According to r2SCAN, Ag2HgGeTe4 (I-42m) (+1% biaxial strain in the (100) plane) (remark: without LO-TO splitting) has a highest Γ-point phonon frequency of 217 1/cm.
At the SCAN level, Fe₂MnTi₃ (P4/mmm, no. 123) shows a density of states within about 0.2 eV of the Fermi energy of 0.478 states/eV per atom, a spin polarisation in the vicinity of the Fermi level of -55.12 % and a largest atomic spin magnetic moment of 0.932 μ_B.
According to SCC-DFTB (tight binding), hexagonal diamond silicon (+2% biaxial strain in the (11-20) plane) has a total energy per atom referenced to zero strain of 10.66 meV per atom and an average in-plane stress (tensile positive) of 4.107 GPa.
At the rMS-RPBEl level, D03 GaFe₃ (Fm3̄m, no. 225) (at 4 GPa) shows an atomic volume of 11.6 Å3/atom. In experiments on GaFe3 (Pm-3m) at ambient pressure, the volume is 12.67 Å³/atom (diffraction).
According to rVV10, Hf₃SSeTe₄ (P3m1, no. 156) has a bulk modulus of 31 GPa.
At the PBEsol level, LaRh2Zn3 (P6/mmm) (remark: without LO-TO splitting) shows a highest Γ-point phonon frequency of 248 1/cm.
At the PBEsol level, InCa₃O (Pm3̄m, no. 221) shows a bulk modulus of 53 GPa.
According to r²SCANh, ScFeF₆ (R3̄, no. 148) has a calculated band-gap energy of 4.53 eV.
According to MACE-MPA-0 (machine-learned potential), PdTiZr (P4/nmm, no. 129) has a bulk modulus of 123 GPa.
According to HSE06, Nb₃B₄ (Immm, no. 71) (remark: without LO-TO splitting) has a highest Γ-point phonon frequency of 767 1/cm.
At the SevenNet-0+D3(BJ) (machine-learned potential) level, WSTe (R3m, no. 160) (+2% biaxial strain in the (0001) plane, other dimensions held) shows a total energy per atom referenced to zero strain of 8.219 meV per atom and an average in-plane stress (tensile positive) of 3.075 GPa.
According to r2SCAN, Zn₃Hg₂Cd₃S₈ (P3m1, no. 156) (-1% biaxial strain in the (0001) plane) has a total energy per atom referenced to zero strain of 1.474 meV per atom and an average in-plane stress (tensile positive) of -1.027 GPa.
According to HSE06, HgZn₂AsI₃ (Pm, no. 6) has an E_form of -0.54 eV atom⁻¹.
At the r2SCAN level, HfGa₂MgO₆ (R3, no. 146) shows a density ρ of 6.941 g/cm^3, an average nearest-neighbor distance of 1.948 Å, a unit-cell edge length a of 5.135 Å, a c lattice constant of 13.78 Å and a mean distance between the hafnium site and the 6 closest atoms of 2.092 Å.
According to HSE06, Cd2SnPbGe2P2As2 (P1) (-0.8% biaxial strain in the (100) plane) has a total energy per atom referenced to zero strain of 0.997 meV per atom and an average in-plane stress (tensile positive) of -0.839 GPa.
According to r²SCAN+D3(BJ), WNbSSe₃ (P3m1, no. 156) (at 8 GPa) has a calculated band-gap energy of 0.00 eV.
According to PET-OMat-S (machine-learned potential), Cd₄MgS₂Se₃ (Imm2, no. 44) (+3% biaxial strain in the (001) plane, other dimensions held) has a total energy per atom referenced to zero strain of 15.00 meV per atom and an average in-plane stress (tensile positive) of 2.715 GPa.
At the LDA level, SnGe₂SiS₈ (P4̄, no. 81) shows a calculated smallest direct gap of 2.183 eV.
According to PBEsol, TlLi₂P (Fm3̄m, no. 225) has an atomic volume of 17.2 Å3/atom.
According to RS-DDH, GaInSc₂O₆ (P3̄m1, no. 164) (-1% uniaxial strain along [0001]) has a calculated band-gap energy of 4.13 eV.
At the r2SCAN level, SnGeSi4 (I-4m2) (-2.25% biaxial strain in the (001) plane) shows an atomic volume of 22.0 Å3/atom.
According to PBEsol, Sn₂Zn₄CdMg₅ (I4/mmm, no. 139) (+1.6% biaxial strain in the (001) plane) has an atomic volume of 19.6 Å3/atom.
At the LDA level, wurtzite zinc oxide (-2.25% biaxial strain in the (10-10) plane) shows a calculated smallest direct gap of 0.739 eV. When unstrained ZnO (wurtzite, P63mc) is measured, the band gap is 3.35 eV (300 K, direct).
According to HSE06, Co₄VTiTa₆ (Amm2, no. 38) has an atomic volume of 14.8 Å3/atom.
According to HSE06, VSnTaS6 (P3m1) has a net spin moment of 0.12 μB/atom.
At the HSE06 level, Zn₃MgSe₄ (R3m, no. 160) (on the lattice of CdZn3Se4) (remark: without LO-TO splitting) shows a highest Γ-point phonon frequency of 308 1/cm.
According to SCAN+rVV10, BaB2ZrS3O3 (P1) has a calculated smallest direct gap of 2.796 eV.
At the revPBE0 level, sphalerite zinc selenide shows a calculated smallest direct gap of 3.179 eV. Experiment gives it a band gap of 2.69 eV (direct).
At the TASK level, SbAsP₆ (R3, no. 146) shows an effective mass of electrons of 0.78 mₑ.
According to vdW-DF-C09, CaAg4P2 (Cmmm) (+1.6% biaxial strain in the (001) plane) has an atomic volume of 18.3 Å3/atom.
At the PBEsol level, cadmium oxide (Fm3̄m, no. 225) (on the lattice of CaO) shows a density of states within about 0.2 eV of the Fermi energy of 0.274 states/eV per atom and an average vF of 2.282 10⁵ m/s.
At the HSE06 level, HgMg₃SSe₃ (Amm2, no. 38) shows a calculated band-gap energy of 2.18 eV.